DFT results

K4PbF6 (space group R-3c), compare: mixture by RPBE → volume in RPBE 23.12 Å³ per atom, formation energy in RPBE -2.517 eV per atom
BGeLiO4 (space group I-4) by r²SCAN+rVV10 → energy of formation -2.30 eV per atom
BeF5In (space group C2/c), (1 1 -2) surface plane, against: InP by r²SCAN+rVV10 → semilocal ionisation energy 10.90 eV, semilocal electron affinity 4.65 eV
Ba2GaIr (space group Pmmn) by r2SCAN → net moment 0.00 μB per atom
Cr2Ge2MnRu3 (space group P-4m2) by PBEsol → largest atomic moment 1.78 μB, magnetisation 0.00 T, size of the spin polarisation at Fermi level 0.0 %
HfO3Pb (space group R3c) by r2SCAN → volume 14.2 Å³ per atom [measured: HfO3Pb (Pbam): volume 14.10 Å³/atom (100 K, diffraction)]
fourfold-coordinated F next to Ti in HfO2 at Δμ(O) = −4.5 eV by VASP (PBEsol, Makov-Payne) → depth of the first electron 0.927 eV, relaxation energy of the first electron 0.786 eV
AlNaTe2 (space group I-42d) by r²SCAN+rVV10 → volume 33.0 Å³ per atom
B4Ir3Lu (space group P6_3/m) by r2SCAN → density 14.91 g/cm³, energy above competing phases -7 meV/atom, cohesive energy 6.91 eV/atom, states at Fermi level 0.10 per eV per atom
LuSbZr (space group I4/mmm), (0 0 1) surface plane by r²SCAN+rVV10 → work function 2.74 eV
CaGeNi (space group Pnma), (1 0 1) surface plane, NSP calculation by r2SCAN → surface energy 0.81 J/m²
Bi2Hf2Pd (space group I4/mmm) by r2SCAN → volume 24.9 Å³ per atom
Rh(111) covered with a layer of Pd3Au by RPBE → d-band centre -2.14 eV, lowest exchange energy with the second layer 0.66 eV, height of OH above the scaling line 0.17 eV
Ba2RhIr3 (space group Pmna) by r2SCAN → net moment 0.19 μB per atom
B2Rh3Tl (space group R-3m) by r²SCAN+rVV10 → volume 13.4 Å³ per atom
B2SSe (space group P3m1) by rev-vdW-DF2 → net moment 0.00 μB per atom
Al2GeNi3 (space group Cmcm) by r2SCAN → density 7.09 g/cm³, energy above competing phases 72 meV/atom, cohesive energy 4.64 eV/atom, states at Fermi level 0.31 per eV per atom
KLiZnO2 (space group I-4m2) by r2SCAN → density 3.62 g/cm³, cohesive energy 3.60 eV/atom
BiLaSrTe (space group P4/mmm), face: (0 0 1) by a learned potential, on slabs that it relaxed and DFT didn't → mean surface energy of the equilibrium shape, from slabs that a learned potential relaxed and DFT didn't 0.52 J/m², share of the equilibrium shape on its main form of face, from slabs that a learned potential relaxed and DFT didn't 65 %, flatness of the equilibrium shape, from slabs that a learned potential relaxed and DFT didn't 1.1, elongation of the equilibrium shape, from slabs that a learned potential relaxed and DFT didn't 1, sphericity of the equilibrium shape, from slabs that a learned potential relaxed and DFT didn't 0.81, share of the equilibrium shape on {001}, from slabs that a learned potential relaxed and DFT didn't 35 %
CsBi2F7 (space group Pmmn), no spin by r2SCAN → density 5.91 g/cm³, cohesive energy 3.84 eV/atom
BeNi2 (space group I4/mmm) by PBE → energy of formation -0.30 eV per atom
massicot (OPb) by HSE06+D3 → volume 18.5 Å³ per atom [measured: volume 19.08 Å³/atom (diffraction)]
La2LiRh3 (space group R-3m), (0001) surface plane by r2SCAN → surface energy 1.07 J/m²
AuPbSn (space group P6_3mc) by r²SCAN+rVV10 → calculated band gap 0.00 eV
CuMg2O2F (space group R-3m) by r2SCAN → energy of formation -2.43 eV per atom
B2CsPt2 (space group I4/mmm), (0 0 1) surface plane by r²SCAN+rVV10 → work function 1.67 eV
Ca2CuP3Zn2 (space group P6_3/mmc) by r²SCAN+rVV10 → energy of formation -0.91 eV per atom
LaYTe3 (space group Fddd) by r²SCAN+rVV10 → calculated least direct gap 1.08 eV
BaCaSi (space group Pnma), (0 0 1) surface plane by PBE → surface energy 0.55 J/m²
Se7Sn4Sr3 (space group C2) by r²SCAN+rVV10 → density 5.23 g/cm³, energy above competing phases 40 meV/atom, cohesive energy 4.01 eV/atom
antiperovskite Ba3OSn (space group Pm-3m) by PBE → net moment 0.00 μB per atom
KIr2P2 (space group I4/mmm) by r2SCAN → energy of formation -0.74 eV per atom